## ordered Ta0.125Nb1.875C (space group No. 8)
r2SCAN+SOC results
D(E) averaged from about 0.4 eV below to about 0.4 eV above E_F: 0.359 states/eV per atom

## PRhTi (space group No. 157), neutral Ti vacancy defect, cell size N_atoms = 27
SCAN+rVV10 results
D(E) averaged from about 0.4 eV below to about 0.4 eV above E_F: 0.689 states/eV per atom

## (100)-oriented Pb3SeSn2Te4 surface (space group No. 44), 8.9 Å slab
PBEsol results
CBM depth below vacuum: 3.96 eV

## scheelite-type LuO4V, substitutional Bi impurity at the Lu site, on 1 of 8 sublattice sites
HISS results
calculated max. energy gap near E_F: 4.420 eV
calculated gap between the highest occupied and lowest unoccupied levels: 4.420 eV
measured: undoped LuO4V (I41/amd): band gap 3.76 eV (optical absorption)

## BCu2GaSSe3 (space group No. 6)
HSE06 results
calculated band gap E_g: 0.40 eV

## At7Cd4Cl (space group No. 1)
optPBE-vdW results
remark: doubtful: it includes the strain energy of another functional's geometry
enthalpy of mixing ΔH_mix from the I-42d end members CdAt2 and CdCl2: 5.73 meV per atom

## ScZrBi (space group P4/nmm), (001) surface, 7.9 Å film
r2SCAN+SOC results
γ_surf: 0.69 J m-2

## La3AuGa3Ge2 (space group P-62m), (10-10) surface, 6.3 Å film
HSE06 results
D(E) averaged from about 0.2 eV below to about 0.2 eV above E_F: 0.275 states/eV per atom

## ZrAuIn (space group F-43m)
r²SCAN results
energy at which optical absorption first reaches 10 per micrometre: 1.220 eV
power reflection coefficient at 589 nm: 53.84 %
n(589 nm): 4.995
k at 589 nm: 2.709
k at 193 nm: 2.365

## AlB2 (space group P6/mmm), Zn substituting for Al, 1 in 8
PET-MAD-S 1.6 (machine-learned potential) results
substitutional energy: 0.82 eV

## (101)-oriented Ag4Mg5Pd surface (space group No. 123), 12.7 Å slab
SOGGA results
remark: doubtful: it includes the strain energy of another functional's geometry
γ_surf: 1.32 J m-2

## BeCdTe3Zn (space group No. 156)
PBEsol results
formation energy per atom: -0.32 eV per atom

## Mg2O4SnZn (space group No. 25), substitutional Cu impurity at the Zn site, on 1 of 4 sublattice sites
HSE06+D3(BJ) results
calculated gap between the highest occupied and lowest unoccupied levels: 0.679 eV
net spin magnetization integrated over the cell: 1 Bohr magnetons
largest local magnetic moment (spin contribution): 0.689 Bohr magnetons

## HfSi2TaW2 (space group No. 42), substitutional Ti impurity at the W site, 25% Ti-doped
r²SCAN results
D(E) averaged from about 0.4 eV below to about 0.4 eV above E_F: 0.601 states/eV per atom

## (001)-oriented AsNaS2 surface (space group No. 15), 13.7 Å slab
HSE03 results
CBM depth below vacuum: 3.71 eV

## (101)-oriented Ag4Ca5Pd surface (space group No. 123), 10.6 Å slab
HISS results
remark: doubtful: it includes the strain energy of another functional's geometry
γ_surf: 0.72 J m-2

## TiTaCo2Al4 (space group Pmm2), neutral Ta vacancy, 32-atom cell
r2SCAN+rVV10 results
D(E) averaged from about 0.4 eV below to about 0.4 eV above E_F: 0.481 states/eV per atom

## Al8TaTi3 (space group No. 38), neutral Ti vacancy defect (site 2 of 3), cell size N_atoms = 36
SCAN results
D(E) averaged from about 0.4 eV below to about 0.4 eV above E_F: 0.436 states/eV per atom

## Hf2ZnN, (11-20) film, about 10 Å thick (on the ordered crystal's own axes), with Cd for the outermost Zn
PBEsol results
mean nearest-neighbour (NN) spacing: 2.323 angstrom
vertical distance between the top and bottom atoms: 8.493 angstrom
nearest-neighbor distance between a substituted site and the rest of the film: 2.981 angstrom

## Au2GaY3 (space group No. 123)
OFR2 results
D(E) averaged from about 0.4 eV below to about 0.4 eV above E_F: 0.612 states/eV per atom

## SnZr3 (space group No. 221), substitutional In impurity at the Sn site, on 1 of 8 sublattice sites
LDA results
D(E) averaged from about 0.4 eV below to about 0.4 eV above E_F: 1.244 states/eV per atom

## NbTe4Zr (space group No. 164), substitutional Ta impurity at the Nb site, on 1 of 4 sublattice sites
PET-OMat-S (machine-learned potential) results
remark: doubtful: it includes the strain energy of another functional's geometry
substitutional energy: 0.28 eV

## (11-20)-oriented K4Sb2Zn surface (space group No. 166), 5.9 Å slab
HSE12 results
calculated band gap E_g: 1.40 eV

## Ti2MnFe (space group Fm-3m), neutral Ti vacancy, 32-atom cell
r²SCAN results
remark: doubtful
mean radial displacement of the defect's first coordination shell (positive outward): -0.221 angstrom
largest atomic shift in the host crystal: 0.327 angstrom

## LaMoN2 (space group No. 123)
PET-OMAD-S (machine-learned potential) results
V/N: 14.2 Å3/atom

## P3Ti4 (space group No. 220), neutral P self-interstitial, cell size N_atoms = 28
r²SCAN results
largest atomic shift in the host crystal: 0.286 angstrom

## RhCu4 (space group I4/m), neutral O interstitial, 30-atom cell
PBEsol results
D(E) averaged from about 0.4 eV below to about 0.4 eV above E_F: 0.657 states/eV per atom

## B1 AlN
PBEsol results
polycrystalline longitudinal sound velocity: 11.76 km s⁻¹
transverse wave speed c_T in a polycrystalline solid: 7.460 km s⁻¹
Debye temperature derived from elastic moduli: 1208 K
measured: AlN (P63mc): longitudinal speed of sound 11.27 km/s, transverse speed of sound 6.4 km/s (from the single-crystal elastic constants); AlN (wurtzite, P63mc): Debye temperature 1150 K

## paramontroseite O2V (space group No. 62), substitutional Bi impurity at the vanadium site, on 1 of 8 sublattice sites
PBEsol results
D(E) averaged from about 0.4 eV below to about 0.4 eV above E_F: 0.485 states/eV per atom
degree of spin polarisation around E_F: 77.96 %
net spin magnetization integrated over the cell: 6 Bohr magnetons
largest local magnetic moment (spin contribution): 0.872 Bohr magnetons

## HfS2Se2Ti (space group No. 12)
r2SCAN+D3(BJ) results
lattice constant a: 13.45 angstrom
unit cell dimension b: 3.587 angstrom
lattice parameter c: 6.213 angstrom

## Pt2Au (space group I4/mmm), (100) surface, 4.2 Å film
r²SCAN results
D(E) averaged from about 0.2 eV below to about 0.2 eV above E_F: 1.498 states/eV per atom

## Hg3Sr (space group No. 194), substitutional Ba impurity at the Sr site, on 1 of 6 sublattice sites
r²SCAN results
D(E) averaged from about 0.4 eV below to about 0.4 eV above E_F: 0.536 states/eV per atom